Calculated properties

1. ErFeGa5 [P4/mmm, tetragonal]: HSE computed bandgap 0.00 eV
2. Zn$_{2}$CsI$_{5}$ [C2]: HSE electron band mass 0.37 m₀
3. Mo6Al7 [R-3m], -2% uniaxial strain along [0001]: r²SCAN cell parameter a 5.048 angstrom, unit-cell parameter c 25.89 angstrom, mass density 6.667 g/cc, average nearest-neighbor distance ⟨d$_{NN}$⟩ 2.528 angstrom, shortest Mo nearest-neighbour distance 2.446 angstrom, longest Mo bond length in the first coordination shell 3.163 angstrom
4. Pt8Zr [I4/mmm]: r²SCAN mass density 19.39 g/cc, average nearest-neighbor distance ⟨d$_{NN}$⟩ 2.795 angstrom, cell parameter a 8.442 angstrom, unit-cell parameter c 3.970 angstrom, mean distance d$_{avg}$ of the 12 nearest atoms from the Zr site 2.799 angstrom [measured: a = 8.411, c = 3.96 Å (polycrystal, X-ray diffraction at room temperature)]
5. Co$_{4}$Ir [I4/m]: PET-OMat-S (machine-learned potential) cell volume per atom 11.7 Å^3/atom
6. AsSe [P2$_{1}$/c], under an applied pressure of 6 GPa: r2SCAN+D3(BJ) harmonic average of the effective mass of holes over crystal directions 0.512 m₀
7. CoIrScGe [F-43m], under an applied pressure of 15 GPa: SCAN+rVV10 net magnetic moment μ 0.25 Bohr magnetons per atom
8. Al$_{4}$Co$_{5}$Si [P4/mmm]: GGA-PBEsol (remark: doubtful) electron spin polarization in an energy window around E$_{F}$ 25.65 %